DFT results

* ordered HgSe$_{0.8}$Te$_{0.2}$ [R3m]: DFT (PBEsol) shear modulus (Hill average) 13.87 GPa, Young's modulus (Hill average) 38.02 GPa, elastic constant C11 72.43 GPa, elastic constant C12 39.54 GPa, elastic constant C13 34.63 GPa, elastic constant C33 78.41 GPa
* gallium phosphide (GaP) [Cmc2$_{1}$]: PET-OMAD-S (machine-learned potential) shear modulus (Hill average) 44.38 GPa, Young's modulus (Hill average) 111.7 GPa, highest zone-centre vibration of the computed cell 355.6 cm⁻¹, Poisson's ratio (Hill average) 0.259, longitudinal speed of sound in a polycrystal 5.726 km/s, transverse speed of sound in a polycrystal 3.267 km/s; vs lab value: GaP (F-43m): Young's modulus = 140 GPa, Poisson's ratio = 0.244 (isotropic average of measured elastic constants), longitudinal speed of sound = 6.3 km/s, transverse speed of sound = 3.75 km/s; GaP (zincblende, F-43m): shear modulus = 58 GPa (isotropic polycrystal average)
* BaAs [C2/m]: PET-OMAD-S (machine-learned potential) shear modulus (Hill average) 17.75 GPa, Young's modulus (Hill average) 45.12 GPa, Poisson's ratio (Hill average) 0.271, longitudinal speed of sound in a polycrystal 3.213 km/s, transverse speed of sound in a polycrystal 1.801 km/s, elastic Debye temperature 187.6 K
* Au$_{2}$NaAg$_{5}$ [Cmmm]: PET-MAD-S 1.6 (machine-learned potential) shear modulus (Hill average) 28.50 GPa, Young's modulus (Hill average) 76.96 GPa, highest zone-centre vibration of the computed cell 229.0 cm⁻¹, Poisson's ratio (Hill average) 0.350, longitudinal speed of sound in a polycrystal 3.326 km/s, transverse speed of sound in a polycrystal 1.597 km/s
* In$_{5}$GaAs$_{2}$Sb$_{4}$ [Cm]: PET-MAD-S 1.6 (machine-learned potential) shear modulus (Hill average) 22.99 GPa, Young's modulus (Hill average) 59.37 GPa, Poisson's ratio (Hill average) 0.291, Vickers hardness (empirical estimate) 3.471 GPa, longitudinal speed of sound in a polycrystal 3.731 km/s, transverse speed of sound in a polycrystal 2.024 km/s
* V$_{2}$TiSiC$_{4}$ [P3m1]: PET-OMAD-S (machine-learned potential) shear modulus (Hill average) 75.49 GPa, Young's modulus (Hill average) 200.5 GPa, elastic constant C11 305.4 GPa, elastic constant C12 134.6 GPa, elastic constant C13 140.4 GPa, elastic constant C33 306.0 GPa
* Hg$_{2}$Zn$_{3}$S$_{2}$Se$_{3}$ [R3m]: Stillinger-Weber (force field) shear modulus (Hill average) 26.62 GPa, Young's modulus (Hill average) 70.66 GPa, elastic constant C11 105.5 GPa, elastic constant C12 50.38 GPa, elastic constant C13 47.11 GPa, elastic constant C33 112.2 GPa
* TlPbGaBr$_{6}$ [P3]: DFT (PBEsol) shear modulus (Hill average) 5.28 GPa, Young's modulus (Hill average) 12.86 GPa, elastic constant C11 26.74 GPa, elastic constant C12 15.49 GPa, elastic constant C13 1.09 GPa
* AgGaP$_{2}$Se$_{2}$S$_{4}$ [P1]: PET-OMat-S+D3(BJ) (machine-learned potential) shear modulus (Hill average) 13.75 GPa, Young's modulus (Hill average) 35.53 GPa, highest zone-centre vibration of the computed cell 534.8 cm⁻¹, energy of mixing from AgGaP2S6 and AgGaP2Se6 in the C2 structure 2.886 meV/atom, Poisson's ratio (Hill average) 0.293
* monoclinic ZnCu2GeS3Te [Cm, monoclinic]: DFT (PBEsol) shear modulus (Hill average) 31.65 GPa, Young's modulus (Hill average) 83.29 GPa, Poisson's ratio (Hill average) 0.316, longitudinal speed of sound in a polycrystal 4.815 km/s, transverse speed of sound in a polycrystal 2.500 km/s, elastic Debye temperature 306.7 K
* BaCu2 [Fd-3m]: PET-OMAD-S (machine-learned potential) shear modulus (Hill average) 6.52 GPa, Young's modulus (Hill average) 18.69 GPa, elastic constant C11 56.08 GPa, elastic constant C12 41.62 GPa, elastic constant C44 6.09 GPa, Poisson's ratio (Hill average) 0.433
* VMo$_{2}$P$_{3}$ [R32]: PET-OMAD-S (machine-learned potential) shear modulus (Hill average) 121.9 GPa, Young's modulus (Hill average) 305.3 GPa, highest zone-centre vibration of the computed cell 419.3 cm⁻¹, energy of mixing from MoP and VP in the P-6m2 structure -12.71 meV/atom, Poisson's ratio (Hill average) 0.253, longitudinal speed of sound in a polycrystal 7.366 km/s
* Rb$_{3}$SbF$_{6}$ [R3]: PET-MAD-S 1.6 (machine-learned potential) shear modulus (Hill average) 6.24 GPa, Young's modulus (Hill average) 17.30 GPa, elastic constant C11 47.87 GPa, elastic constant C12 29.67 GPa, elastic constant C13 14.09 GPa, elastic constant C33 31.36 GPa
* RbMgAuSe$_{2}$ [Cmme]: DFT (PBEsol) shear modulus (Hill average) 7.35 GPa, Young's modulus (Hill average) 19.84 GPa, Poisson's ratio (Hill average) 0.350, longitudinal speed of sound in a polycrystal 2.381 km/s, transverse speed of sound in a polycrystal 1.143 km/s
* Zn4S2SeTe [P-4m2]: Stillinger-Weber (force field) shear modulus (Hill average) 35.18 GPa, Young's modulus (Hill average) 93.42 GPa, elastic constant C11 153.2 GPa, elastic constant C12 59.35 GPa, elastic constant C13 70.33 GPa, elastic constant C33 112.7 GPa
* LiPd2H [Fd-3m]: DFT (PBEsol) shear modulus (Hill average) 12.58 GPa, Young's modulus (Hill average) 35.93 GPa, elastic constant C11 98.75 GPa, elastic constant C12 76.49 GPa, elastic constant C44 13.64 GPa, Poisson's ratio (Hill average) 0.429